Computed values

Within DFT (r2SCAN), Bi$_{2}$Ag$_{3}$AsSe$_{6}$ in P$\bar{3}$m1 is found to have a volume of 23.7 Å³/atom.

Within DFT (PBE), C15 CaNi2 in Fd-3m (+2.4% biaxial strain in the (001) plane) is found to have a density of states within about 0.2 eV of the Fermi level of 0.948 states/eV per atom, an energy relative to the unstrained cell of 7.026 meV/atom and a mean in-plane stress, positive in tension of 3.084 GPa.

chalcopyrite MgSiP2 in I-42d was studied in DFT (PBEsol) (remark: without LO-TO splitting), where its highest zone-center phonon equals 480 cm-1.

Within rVV10, Zr$_{2}$SeTe$_{3}$ in P3m1 (pressure: 6 GPa) is found to have a density of states within about 0.2 eV of the Fermi level of 0.459 states/eV per atom.

Within DFT (PBEsol), MgZn2O3 in P3m1 (P3m1 order with 17% unlike pairs) is found to have an energy relative to the P3m1 order with 33% unlike pairs of 2.570 meV/atom.

Al$_{2}$CuPt in Cm was studied in DFT (PBE), where its mean distance from the Pt site to its 12 nearest neighbours equals 2.759 Å.

RuVO$_{4}$ in Cmmm was studied in DFT-LDA, where its formation energy equals -2.07 eV/atom.

In$_{7}$Ni$_{4}$Sb in R3m (+2.4% (0001) biaxial strain) was studied in DFT-LDA, where its density of states within about 0.4 eV of the Fermi level equals 0.435 states/eV per atom, its energy relative to the unstrained cell equals 9.243 meV/atom and its mean in-plane stress, positive in tension equals 3.273 GPa.

Li$_{5}$SbO$_{5}$ in C2/m was studied in DFT (PBEsol), where its mean distance from the Sb site to its 6 nearest neighbours equals 1.994 Å.

MoWN$_{2}$ in Imm2 (uniaxial strain ∥ [100]: -1%) was studied in DFT (r2SCAN), where its lattice constant a equals 2.834 Å, its lattice constant b equals 5.755 Å, its lattice constant c equals 4.970 Å, its density equals 12.61 g/cm³, its mean distance to the nearest neighbour equals 2.164 Å and its shortest distance from Mo to its first shell of neighbours equals 2.169 Å.

LuBaNa$_{3}$Se$_{4}$ in P$\bar{4}$3m (uniaxial strain ∥ [001]: +1.5%) was studied in HSE06@PBE, where its theoretical smallest direct gap equals 3.403 eV.

SnGe$_{11}$ in P3m1 was studied in DFT (PBEsol), where its lowest optical phonon at the zone centre (negative if imaginary) equals 34.00 cm⁻¹.

Within DFT (PBEsol), Bi$_{2}$LaO$_{4}$Cl in P4/mmm (shear strain of +0.75% between the [110] and [001] directions) is found to have an electron effective mass of 0.27 m_e.

Within r²SCAN+D3(BJ), InGa3Se4 in Cm (+0.8% biaxial strain in the (100) plane) is found to have an electron effective mass of 0.13 m_e.

Within DFT (PBEsol), Fe$_{5}$CuSe$_{6}$ in P$\bar{3}$m1 (-3% axial strain along [11$\bar{2}$0] at fixed cross-section) is found to have a magnetic moment of 0.33 μB/atom.

SbGa$_{3}$O$_{6}$ in R3 was studied in SevenNet-l3i5+D3(BJ) (machine-learned potential), where its lowest optical phonon at the zone centre (negative if imaginary) equals 122.3 cm⁻¹.

Within DFT-LDA, hexagonal boron nitride (uniaxial strain ∥ [11$\bar{2}$0]: +1%) is found to have an electron effective mass of 0.52 m_e.

Sc2In3BN6 in Cm was studied in PET-OMat-S (machine-learned potential), where its lowest optical phonon at the zone centre (negative if imaginary) equals -308.4 cm⁻¹.

AlGa$_{2}$InSb$_{4}$ in R3m (+1% (11$\bar{2}$0) biaxial strain) was studied in PBE+D3, where its volume equals 31.9 Å³/atom.

Within DFT (PBE), brookite (titania) (uniaxial strain ∥ [010]: +1.5%) is found to have an electron effective mass of 1.62 m_e. When unstrained TiO2 (anatase, I41/amd) is measured, the electron mass is 1 m_e (smallest effective mass, slightly oxygen-deficient).

Within DFT (PBEsol), Pt4S5Se3 in Cm is found to have a hole mass (harmonic mean over directions) of 0.737 m_e.

tin monocarbide in R3m (-1.5% (0001) biaxial strain) was studied in DFT (PBE), where its volume equals 16.0 Å³/atom.

Within PET-MAD-S 1.6+D3(BJ) (machine-learned potential), ZnSe in P4/nmm (-3% biaxial strain in the (001) plane) is found to have a lowest optical phonon at the zone centre (negative if imaginary) of 98.15 cm⁻¹.

Within DFT-LDA, 4H diamond (carbon) in P6$_{3}$/mmc is found to have a volume of 5.6 Å³/atom. Experimentally, C (Fd-3m) has a volume of 5.67 Å³/atom (323 K, diffraction).